r2SCAN+U run on O10 P2 Sr1 V2 (Fdd2, no. 43) (remark: the magnetic order is undecided) finished: highest magnetic moment on any atom = 0.75 μ_B, Js = 0.14 T, energy of the lowest non-ferromagnetic order relative to the ferromagnetic state = 0.0 meV per magnetic atom; vs observed: ordered moment = 0.9 μB (powder, for V, 1.8 K, saturation magnetization per V)
the bands' velocities (r2SCAN, with PBEsol's spin-orbit correction) run on Hf2InP (P63/mmc) finished: Drude plasma frequency calculated with r2SCAN = 3.02 eV
r2SCAN, quasi-harmonic to first order run on O8 Ta2 Zn3 (C2/c, no. 15) finished: average Grüneisen parameter at 300 K (r2SCAN) = 0.36, isochoric temperature derivative of pressure at 300 K from r2SCAN = 0.94 MPa/K
Boltzmann equation in r2SCAN run on Ag2 Cd1 S1 Se3 Si1 (Cm, no. 8) finished: average phonon linewidth-to-frequency ratio at 300 K from the Boltzmann transport equation with r2SCAN = 8.39 %
r2SCAN run on Co3 Dy1 Si2 (P6/mmm, no. 191) (remark: 4f moments left out) finished: total magnetic moment per atom = 0.00 Bohr magnetons per atom
r2SCAN run on Ga3 La3 Lu2 O12 (Ia-3d, no. 230) finished: computed Kane parameter Ep for the transition across the lowest direct bandgap = 2.31 eV
r2SCAN run on Ga1 O6 Y3 (Cmc21, no. 36) finished: max. k_t² = 0.3 %, d33,max = 2.3 pC/N, highest longitudinal piezoelectric stress constant = 0.27 C/m², max. clamped-film piezoelectric constant e31,f = 0.35 C/m², maximum longitudinal piezoelectric voltage coefficient = 19.2 mV m/N, maximum piezoelectric energy-harvesting FOM (e31,f)²/(ε_0ε_r) = 1.0 GPa
r2SCAN+rVV10 run on antiperovskite Sr3SbN finished: heat of formation = -1.17 eV/atom
r2SCAN run on O9 V2 Zn4 (P21, no. 4) finished: ε(0) = 12.8
HSE06 with spin-orbit coupling where it matters, at 300 K run on olivine-type Ca2GeS4 finished: m*_DOS,h (HSE06) = 2.26 m₀
r2SCAN+rVV10 run on Ga8BiAs7 (F-43m) finished: shear modulus μ = 43 GPa, Young's modulus = 108 GPa
r2SCAN+rVV10 run on Ho5Pt2Bi (I4/mcm) finished: theoretical density = 11.80 g/cm3, E_compound − E_competing phases = 7 meV per atom, DOS at the Fermi level = 0.72 per eV per atom
r2SCAN+rVV10 run on wurtzite InP(10-10) finished: surface energy per unit area = 0.75 J m⁻²; vs observed: InP (F-43m): surface energy = 0.86 J/m² (single crystal, (110) face, indentation bend fracture)
r2SCAN+rVV10 run on Bi1 O4 Sc1 (P2/c, no. 13) finished: theoretical density = 7.04 g/cm3, E_compound − E_competing phases = 18 meV per atom, crystal binding energy relative to isolated atoms = 5.23 eV/atom
HSE06 run on Mg1 O4 Te1 (P2/c, no. 13) finished: HSE06 birefringence at 193 nm = 0.134, n(193 nm, HSE06) = 1.94
r2SCAN run on Hf8C3N2 (C2/m) finished: intrinsic coherence length ξ0 = 3635 nm, defect-free London length λL with the r2SCAN functional = 75 nm, λ⟨ω²⟩ (r2SCAN) = 409 meV², r2SCAN logarithmically averaged phonon energy ħω_log = 21.5 meV